DFT results

At the r²SCAN level, BaSi(PO4)2 in C2/m shows a frequency of the strongest IR mode of 1000 cm⁻¹, an IR intensity of the most intense mode of 1876 km/mol, a total infrared intensity of 9863 km/mol and a maximum polar-mode LO frequency ωLO of 1264 cm⁻¹.
According to r²SCAN, β-Y2Si2O7 (at 300 K) has a κ_lat of 8.5 W/(m K), a lattice contribution to thermal conductivity in the isotopically pure limit of 8.5 W/(m K), a lattice thermal conductivity of a polycrystal with 100 nm grains of 5.5 W/(m K), a lattice thermal diffusivity (D_lat) of 3.9 mm²/s, a volumetric heat capacity at constant volume of 2.18 MJ/(m³ K) and an anharmonic phonon line width in % of frequency (heat-capacity-weighted average) of 1.7. As measured, it has a thermal conductivity of 6.3 W/(m K) (polycrystal, 295 K, steady-state thermoreflectance).
At the r2SCAN+U level, GaCrWO6 in P42nm, #102 shows a vibrational free energy at 50 K of 75 meV atom⁻¹, a vibrational free energy at 100 K of 74 meV atom⁻¹, a vibrational free energy at 200 K of 67 meV atom⁻¹, a vibrational free energy at 298 K of 54 meV atom⁻¹, a vibrational free energy at 600 K of -21 meV atom⁻¹ and a vibrational free energy at 1000 K of -176 meV atom⁻¹.
According to r2SCAN + SOC, mobile holes (h⁺) in TlBa2SbO6 in Fm-3m, #225 (remark: The undoped crystal's own electrons and holes change the coefficient by 10 μV/K or more up to 10¹⁹ per cm³ at 300 K, up to 10²⁰ at 600 K and up to 10²¹ at 900 K, and the second set's often at heavier doping and lower temperature too. Those values, of which some even have their sign reversed, hang on the gap, and on giving electrons and holes the same relaxation time. r2SCAN usually makes a gap too narrow. HSE06 gives these bands a gap of 1.10 eV) has a Seebeck coefficient (1e+18 cm⁻³ doping, 900 K) of -104 μV/K, a Seebeck coefficient (1e+19 cm⁻³ doping, 900 K) of -96 μV/K, a Seebeck coefficient (1e+20 cm⁻³ doping, 900 K) of 95 μV/K and a Seebeck coefficient (1e+21 cm⁻³ doping, 900 K) of 265 μV/K.